According to r2SCAN meta-GGA, intermetallic CeAu₂Al (space group Fm3̄m, cubic) (constrained to the CeAu₂In lattice) has a density of states within about 0.2 eV of the Fermi energy of 0.739 states/eV per atom, a spin polarization P close to the Fermi level of 27.83 % and a largest single-site spin moment (m_max) of 0.916 μ_B. According to DFT (PBEsol), intermetallic HfScTa₄ (space group F4̄3m, cubic) has a density of states within about 0.2 eV of the Fermi energy of 2.203 states/eV per atom, a free-carrier plasma energy averaged over all directions of 4.343 eV and a ρ_0λ averaged over transport directions of 7.032 10⁻¹⁶ Ω m². At the optB88-vdW level, SnGe (space group P-3m1) (at 1 GPa) shows a density of states within about 0.2 eV of the Fermi energy of 0.226 states/eV per atom and an average band velocity magnitude at E_F of 4.120 10⁵ m/s. At the optB88-vdW level, intermetallic Cd₅Cu (space group P4/mmm, tetragonal) shows a density of states within about 0.2 eV of the Fermi energy of 0.393 states/eV per atom. According to BLYP, intermetallic CrMn₂Ga (space group Fm3̄m, cubic) (under biaxial strain of +2.4% in the (001) plane, other dimensions fixed) has a density of states within about 0.2 eV of the Fermi energy of 1.042 states/eV per atom, an average band velocity magnitude at E_F of 2.506 10⁵ m/s, a spin polarization P close to the Fermi level of -39.02 % and a largest single-site spin moment (m_max) of 3.314 μ_B. At the HSE06 hybrid DFT level, theta-TaN (space group P-6m2) (+1.5% biaxial strain in the (10-10) plane, other dimensions held) shows a density of states within about 0.2 eV of the Fermi energy of 0.015 states/eV per atom, a strain energy of 13.80 meV atom⁻¹ and a mean biaxial stress (tension positive) of 13.31 GPa. At the rSCAN level, thallium iridium telluride (TlIrTe₂) (space group P3̄m1, trigonal) shows a density of states within about 0.2 eV of the Fermi energy of 0.215 states/eV per atom and an average band velocity magnitude at E_F of 4.113 10⁵ m/s. According to HSE06 hybrid DFT, intermetallic CaMg₂Pd₃ (space group P4/mmm, tetragonal) (remark: doubtful) has a density of states within about 0.2 eV of the Fermi energy of 0.295 states/eV per atom. At the BLYP level, hafnium nickel silicide (HfNi₂Si₂) (space group I4/mmm, tetragonal) (constrained to the TiNi₂Si₂ lattice) shows a density of states within about 0.2 eV of the Fermi energy of 0.596 states/eV per atom. According to TPSS, tantalum niobium selenide (TaNb₃Se₂) (space group P4mm, tetragonal) (biaxially strained by +1.5% in the (001) plane) has a density of states within about 0.2 eV of the Fermi energy of 0.581 states/eV per atom. At the HSE06 hybrid DFT level, Pt₂PdTe₃Se₃ (space group R3, rhombohedral) shows a density of states within about 0.2 eV of the Fermi energy of 0.276 states/eV per atom. At the MN15-L level, intermetallic Sc₂ZrPd₃ (space group P4/mmm, tetragonal) shows a density of states within about 0.2 eV of the Fermi energy of 0.830 states/eV per atom. According to DFT-LDA, intermetallic InNiSn (space group P4/nmm, tetragonal) has a density of states within about 0.2 eV of the Fermi energy of 0.413 states/eV per atom. According to r2SCAN meta-GGA, intermetallic CrNi₂ (space group Immm, orthorhombic) (constrained to the MoNi₂ lattice) has a density of states within about 0.2 eV of the Fermi energy of 1.002 states/eV per atom and an average band velocity magnitude at E_F of 2.659 10⁵ m/s. According to HISS, intermetallic Ca₃Al₄Sn₂ (space group P6̄2m, hexagonal) (remark: doubtful) has a density of states within about 0.2 eV of the Fermi energy of 0.253 states/eV per atom. According to HISS, SrLaGa4 (space group I-4m2) (on the lattice of SrLaSi4) has a density of states within about 0.2 eV of the Fermi energy of 0.546 states/eV per atom. At the vdW-DF-C09 level, CrNi5 (space group Cmmm) shows a density of states within about 0.2 eV of the Fermi energy of 1.587 states/eV per atom, a spin polarization P close to the Fermi level of 30.11 % and a largest single-site spin moment (m_max) of 1.515 μ_B. At the DFT (PBEsol) level, intermetallic WPtNi₂ (space group I4̄m2, tetragonal) shows a density of states within about 0.2 eV of the Fermi energy of 0.660 states/eV per atom, an average band velocity magnitude at E_F of 3.128 10⁵ m/s, a G_VRH of 113.4 GPa, an E_VRH of 301.3 GPa, a stiffness matrix element C11 of 368.7 GPa and a stiffness matrix element C12 of 267.7 GPa. At the r²SCAN+SOC level, Hf₄N₃O (space group Cmmm, orthorhombic) shows a density of states within about 0.2 eV of the Fermi energy of 0.325 states/eV per atom. According to HSEsol, NaMgLa2 (space group Pmm2) has a density of states within about 0.2 eV of the Fermi energy of 0.713 states/eV per atom and an average band velocity magnitude at E_F of 4.600 10⁵ m/s. At the vdW-DF3-opt2 level, intermetallic LaAgZnIn (space group F4̄3m, cubic) shows a density of states within about 0.2 eV of the Fermi energy of 0.406 states/eV per atom and an average band velocity magnitude at E_F of 7.880 10⁵ m/s. According to DFT-LDA, TiIr2In (space group P4/mmm) has a density of states within about 0.2 eV of the Fermi energy of 0.576 states/eV per atom and an average band velocity magnitude at E_F of 3.672 10⁵ m/s. At the GAM level, magnesium yttrium platinum silicide (Mg₃Y₃PtSi₂) (space group P6̄2m, hexagonal) shows a density of states within about 0.2 eV of the Fermi energy of 0.403 states/eV per atom. At the mBEEF level, intermetallic BaCaLa₂Rh (space group P4/mmm, tetragonal) shows a density of states within about 0.2 eV of the Fermi energy of 0.901 states/eV per atom. At the PBEsol+SOC level, ScFeO3 (space group Amm2) (remark: not the ground state) shows a density of states within about 0.2 eV of the Fermi energy of 0.391 states/eV per atom, a largest single-site spin moment (m_max) of 3.469 μ_B and a maximum magnitude of the site-projected orbital moment of 0.056 μ_B. Experimentally, ScFeO3 (R3c) has an ordered moment of 3.71 μB (for Fe, roughly, at 5 K). At the r²SCAN+rVV10 level, Lu4Ti2MgZnN2 (space group I4/mmm) (on the lattice of Sc4Ti2MgZnN2) shows a density of states within about 0.2 eV of the Fermi energy of 0.493 states/eV per atom. At the DFT (PBEsol) level, intermetallic RuPtAl₂ (space group P4/mmm, tetragonal) shows a density of states within about 0.2 eV of the Fermi energy of 0.179 states/eV per atom, an average band velocity magnitude at E_F of 7.231 10⁵ m/s, a G_VRH of 117.7 GPa, an E_VRH of 299.2 GPa, a stiffness matrix element C11 of 373.3 GPa and a stiffness matrix element C12 of 137.3 GPa. According to r²SCAN+SOC, cesium hexabromotungstate(V) (CsWBr₆) (space group R3̄m, rhombohedral) (under biaxial strain of +4.5% in the (0001) plane, other dimensions fixed) has a density of states within about 0.2 eV of the Fermi energy of 1.150 states/eV per atom, a strain energy of 7.871 meV atom⁻¹ and a mean biaxial stress (tension positive) of 0.607 GPa. According to WC, lead magnesium bismuth hydride (PbMgBiH) (space group P4/nmm, tetragonal) has a density of states within about 0.2 eV of the Fermi energy of 0.115 states/eV per atom. According to r2SCAN meta-GGA, SnHgCdMgO₄ (space group Cm, monoclinic) has a density of states within about 0.2 eV of the Fermi energy of 0.089 states/eV per atom. At the r2SCAN meta-GGA level, ZrHf2B6 (space group P6/mmm) shows a density of states within about 0.2 eV of the Fermi energy of 0.080 states/eV per atom, a G_VRH of 250.2 GPa, an E_VRH of 565.9 GPa, a stiffness matrix element C11 of 612.1 GPa, a stiffness matrix element C12 of 62.95 GPa and a stiffness matrix element C13 of 123.8 GPa. At the r2SCAN meta-GGA level, calcium iridium oxide (CaIr₂O₆) (space group P3̄1m, trigonal) shows a density of states within about 0.2 eV of the Fermi energy of 0.514 states/eV per atom, a spin polarization P close to the Fermi level of -87.69 % and a largest single-site spin moment (m_max) of 1.094 μ_B.